Computed values

[EAM (force field)] Ti₂CoAl₈ intermetallic (space group No. 123): volume = 17 Å³/atom
[SevenNet-l3i5 (machine-learned potential)] V4SiTe8 (space group F-43m): volume = 26 Å³/atom
[MACE-MPA-0 (machine-learned potential)] strontium iridium gold carbide Sr₂IrAuC (space group No. 123): volume = 24 Å³/atom
[r²SCAN] GeHfO₄ (space group No. 14): volume = 11 Å³/atom [experimental value: GeHfO4 (I41/a): volume = 10.34 Å³/atom (diffraction)]
[WC] Rh₄AgLi intermetallic (space group No. 47): volume = 14 Å³/atom
[MACE-MPA-0 (machine-learned potential)] wolframite-type NiMoO4 (space group P2/c), +2% biaxial strain in the (010) plane (remark: not the ground state): volume = 11 Å³/atom
[r²SCAN] gamma-TiAl (space group No. 123), -3% uniaxial strain along [001]: volume = 16 Å³/atom
[HSE06] calcium copper magnesium silicide CaCuMgSi₂ (space group No. 119): volume = 19 Å³/atom
[SOGGA11] FePt₅ intermetallic (space group No. 65): volume = 15 Å³/atom
[AM05] IrRu₃ intermetallic (space group No. 47): volume = 13 Å³/atom
[HSE06] ordered Co₂Hf₀.₅Zr₀.₅Si₂ (space group No. 65): volume = 13 Å³/atom
[MACE-MPA-0 (machine-learned potential)] Ir₂AsPO₈ (space group No. 44): volume = 10 Å³/atom
[PBEsol] calcium scandium oxide Ca₃Sc₂O₇ (space group No. 139): volume = 13 Å³/atom
[LDA] zinc selenide ZnSe (space group No. 225): volume = 18 Å³/atom [experimental value: ZnSe (F-43m): volume = 22.76 Å³/atom (diffraction)]
[PBEsol] Sc₃Zn₂Ga intermetallic (space group No. 164), +0.8% biaxial strain in the (0001) plane: volume = 18 Å³/atom
[r2SCAN+SOC] PtAg intermetallic (space group No. 164): volume = 16 Å³/atom
[MACE-MPA-0 (machine-learned potential)] RuAl2 (space group Fddd), -0.5% biaxial strain in the (100) plane: volume = 14 Å³/atom
[r2SCAN+rVV10] antiperovskite Ti₃InN: volume = 15 Å³/atom
[WC] NiAu₂Zn₃ intermetallic (space group No. 123): volume = 14 Å³/atom
[SevenNet-l3i5+D3(BJ) (machine-learned potential)] potassium tantalum bismuth oxide K₂TaBiO₆ (space group No. 225): volume = 14 Å³/atom
[PBEsol+D3(BJ)] ordered CdSn₀.₅Si₀.₅As₂ (space group No. 82): volume = 25 Å³/atom
[HSE06] Zr₄SiC₂S (space group No. 187): volume = 16 Å³/atom
[r²SCAN] ordered Nb₀.₅Ta₀.₅ (space group No. 65): volume = 18 Å³/atom
[r²SCAN] ordered Mg₀.₂₅Cd₀.₅Zn₀.₂₅S (space group No. 25): volume = 23 Å³/atom
[r2SCAN-L] barium hafnium lead oxide Ba₄Hf₃PbO₁₂ (space group No. 123): volume = 15 Å³/atom
[r2SCAN+D3(BJ)-ATM] scandium zinc titanium oxide Sc₂ZnTiO₆ (space group No. 148): volume = 11 Å³/atom
[r2SCAN+SOC] copper gold antimonide CuAu₃Sb₈ (space group No. 12): volume = 26 Å³/atom
[r²SCAN] lanthanum zirconium palladium antimonide LaZrPd₂Sb₂ (space group No. 164): volume = 23 Å³/atom
[MACE-MPA-0 (machine-learned potential)] copper zirconium titanium nitride Cu₃Zr₂TiN₆ (space group No. 12): volume = 12 Å³/atom
[r2SCAN+D3(BJ)-ATM] In₆PAs₅ (space group No. 115): volume = 28 Å³/atom
[r²SCAN] calcium magnesium selenide Ca₂MgSe₃ (space group No. 71): volume = 24 Å³/atom
[r2SCAN+rVV10] Y₂Au₂Sn intermetallic (space group No. 71): volume = 23 Å³/atom